DFT results

compound & space group & system & theory & remark & result & observed \\
\hline
Ge$_{3}$Ru$_{2}$ & #116 & +3% biaxial strain parallel to (001), zero out-of-plane strain & PBEsol & - & calculated min. direct gap 0.248 eV & unstrained Ge3Ru2 (tetragonal (high-temperature), P-4c2): band gap = 0.34 eV (high-temperature phase, from resistivity, resistivity vs temperature) \\
BaMgAg2Al2 & P-3m1 & - & PET-MAD-S 1.6 (machine-learned potential) & without LO-TO splitting & highest phonon wavenumber at q = 0 (without LO–TO splitting) 272 cm^-1 & - \\
AlAu$_{2}$Zn & #194 & in the unit cell of MgAu$_{2}$Al & PBEsol & - & calculated band gap 0.0 eV & - \\
AsF$_{6}$O$_{2}$Pt & #65 & - & HSE06+D3(BJ) & - & net magnetic moment μ 0.1 μB per atom & - \\
CuMg & #123 & in the unit cell of MgNi & HSEsol & - & lowest zone-center optical phonon frequency (negative if imaginary) 286.6 cm^-1 & - \\
zinc telluride (ZnTe) & #181 & uniaxial [0001] strain of +2.25%, laterally clamped & HSE06 & - & calculated min. direct gap 1.324 eV; energy relative to the unstrained structure 3.774 meV/atom; σ (uniaxial, tension positive) 2.029 GPa & unstrained ZnTe (cubic, F-43m): band gap = 2.26 eV (300 K) \\
FeGa & #191 & - & PBEsol & - & single-crystal elastic constant C13 56.84 GPa; single-crystal elastic constant C33 270.3 GPa; single-crystal elastic constant C44 55.17 GPa; largest local magnetic moment (spin contribution) 1.840 μB; Poisson's ratio from the Hill-averaged bulk and shear moduli 0.284; aggregate compressional wave velocity V$_{P}$ 5.677 km s⁻¹ & - \\
CoMn$_{4}$Pd & #123 & - & MACE-MPA-0 (machine-learned potential) & - & enthalpy of formation 0.0 eV per atom & - \\
B33 HfNi & #63 & - & PBEsol & - & volumetric mass density 12.60 g/cm³; average nearest-neighbor distance ⟨d$_{NN}$⟩ 2.606 angstrom; unit cell dimension a 3.204 angstrom; lattice parameter b 9.713 angstrom; unit-cell parameter c 4.018 angstrom; mean Hf-site bond distance (CN = 7) 2.655 angstrom & a = 3.202, b = 9.758, c = 4.095 Å (polycrystal, 295 K, X-ray diffraction, on the paper's own axes) \\
K2Cd2OSe2 & C2/m & - & evGW@r2SCAN & - & calculated min. direct gap 2.933 eV & - \\
CsZnTlF4 & I4mm & - & HISS+SOC & - & calculated min. direct gap 5.800 eV & - \\
CsNa$_{2}$O$_{4}$Sb & #121 & - & PBEsol & - & bulk modulus B 39 GPa & - \\